Calculated properties

Within GLLB-SC, MgCd2Zn3O6 in #8 (at 15 GPa) is found to have a computed smallest direct gap of 2.114 eV.

Within DFT (r2SCAN), YScGaN3 in P3m1 is found to have a computed smallest direct gap of 2.204 eV.

An atomically thin sheet of PbSnNF (-1.2% biaxial strain in its plane) was studied in DFT (PBE), where its computed smallest direct gap equals 0.620 eV.

Within DFT (PBE), GaAl3N4 in Cm is found to have a computed smallest direct gap of 3.511 eV. Measurements on GaAl3N4 (alloy, P63mc) find a band gap of 5.2 eV (film, doped, 295 K, photoluminescence).

Ga5AlP6 in #8 (+0.75% shear strain between [001] and [010]) was studied in DFT (PBE), where its computed smallest direct gap equals 1.607 eV.

Cu4TiS4 in I-42m (-4.5% biaxial strain in the (001) plane) was studied in hybrid DFT (HSE06), where its computed smallest direct gap equals 2.731 eV.

A sheet of ZrHf3S8 was studied in DFT (PBE), where its computed smallest direct gap equals 1.244 eV.

cubic lanthanum aluminum oxide in #221 was studied in HSE06@PBE, where its computed smallest direct gap equals 5.313 eV. Experiment gives LaAlO3 (perovskite, R-3c) a band gap of 5.6 eV.

Within HSEsol, YGa2AlN4 in #6 is found to have a computed smallest direct gap of 3.195 eV.

An atomically thin sheet of SnBi2Te4 was studied in DFT (PBE), where its computed smallest direct gap equals 1.043 eV.

Within GW (G₀W₀@PBE), TlCl (thallous chloride) in #216 is found to have a computed smallest direct gap of 5.291 eV. In the lab, TlCl (CsCl structure, Pm-3m) shows a smallest direct gap of 3.41 eV (4.2 K, X6+ to X6-).

Within hybrid DFT (HSE06), HfZr2TiO8 in #6 is found to have a computed smallest direct gap of 4.595 eV.

Within hybrid DFT (HSE06), ordered Sc0.5Al0.5N in #123 (+1.5% shear strain between [100] and [001]) is found to have a computed smallest direct gap of 1.800 eV.

KNaZn2F6 in #225 (-1.5% uniaxial strain along [001]) was studied in HSE06@PBE, where its computed smallest direct gap equals 5.850 eV.

SnPtS2Se2 in #156 (+2.25% shear strain between [11-20] and [0001]) was studied in PBE0@PBE (remark: doubtful), where its computed smallest direct gap equals 2.204 eV.

Within revPBE, RhF3 (rhodium trifluoride) in #167 is found to have a computed smallest direct gap of 0.918 eV.

Within PBE0@PBE, SnSSe in #12 is found to have a computed smallest direct gap of 2.352 eV.

B3 zirconium monocarbide was studied in hybrid DFT (HSE06), where its computed smallest direct gap equals 0.895 eV.

6H-ZnSe in P63mc (+3% uniaxial strain along [1-100], other dimensions held) was studied in HSE06+D3(BJ), where its computed smallest direct gap equals 2.358 eV. Experiment gives unstrained ZnSe (F-43m) a band gap of 2.7 eV (bulk).

Within PBE0@PBE, ordered Sn0.75Ge0.25O in #8 is found to have a computed smallest direct gap of 3.104 eV.

Within HSE06@PBE, ordered ZnS0.5Se0.5 in #8 is found to have a computed smallest direct gap of 2.747 eV.

Within DFT (PBEsol), In3GaAl2N6 in #156 is found to have a computed smallest direct gap of 0.355 eV.

ScGe2SbTe5 in P3m1 (+1% biaxial strain in the (0001) plane) was studied in DFT (LDA), where its computed smallest direct gap equals 0.275 eV.

TiSi2O6 in #21 (+3% biaxial strain in the (001) plane) was studied in hybrid DFT (HSE06), where its computed smallest direct gap equals 5.742 eV.